Simulation summary

Compound; Symmetry; expt.; Theory; Average volume per atom [Å³ per atom]
Ba2LaTaO6; C2/m; -; PBEsol; 15.9
ZrGeTe; P4/nmm; volume = 21.42 Å³/atom (diffraction); LDA; 20.8